{"formula": "Au₄Sn₂BiSb", "sg": "I4̄m2", "xc": "SevenNet-0 (machine-learned potential)", "atomic volume [A^3/atom]": 25.0}
{"formula": "GeBi₆Te₁₀", "sg": "R3̄m", "case": "-2.4% (0001) biaxial strain", "xc": "PET-MAD-S 1.6+D3(BJ) (machine-learned potential)", "atomic volume [A^3/atom]": 33.0}
{"formula": "MgAl₂SnO₆", "sg": "P3̄m1", "xc": "SevenNet-0 (machine-learned potential)", "atomic volume [A^3/atom]": 11.9}
{"formula": "AuPTe₂", "sg": "Pm", "xc": "r2SCAN+D3(BJ)", "atomic volume [A^3/atom]": 28.5}
{"formula": "LaAg₃Sb₂", "sg": "P3̄m1", "xc": "SevenNet-0 (machine-learned potential)", "atomic volume [A^3/atom]": 23.9}
{"formula": "NbCrIr₆", "sg": "P4/mmm", "xc": "r2SCAN meta-GGA", "atomic volume [A^3/atom]": 14.4}
{"formula": "Na₂La₂AsCl₅", "sg": "I4/mmm", "xc": "PBEsol+D3(BJ)", "atomic volume [A^3/atom]": 29.6}
{"formula": "Ti₂In₃", "sg": "P4/m", "xc": "MACE-MPA-0 (machine-learned potential)", "atomic volume [A^3/atom]": 19.9}
{"formula": "Ti₂TaNbCo₁₂", "sg": "P4/mmm", "case": "uniaxial [100] strain of -1.6%", "xc": "DFT (PBEsol)", "atomic volume [A^3/atom]": 11.2}
{"formula": "Ca6In2O", "sg": "Fm-3m", "xc": "DFT (PBEsol)", "atomic volume [A^3/atom]": 26.6}
{"formula": "HoSe", "sg": "I4/mmm", "lab value": "HoSe (Fm-3m): volume = 22.74 Å³/atom (diffraction)", "xc": "DFT (PBEsol)", "remark": "doubtful", "atomic volume [A^3/atom]": 23.8}
{"formula": "ZnO", "sg": "P3m1", "case": "+1.2% uniaxial strain along [11-20]", "lab value": "unstrained ZnO (P63mc): volume = 11.90 Å³/atom (293 K, diffraction)", "xc": "DFT (PBEsol)", "atomic volume [A^3/atom]": 11.9}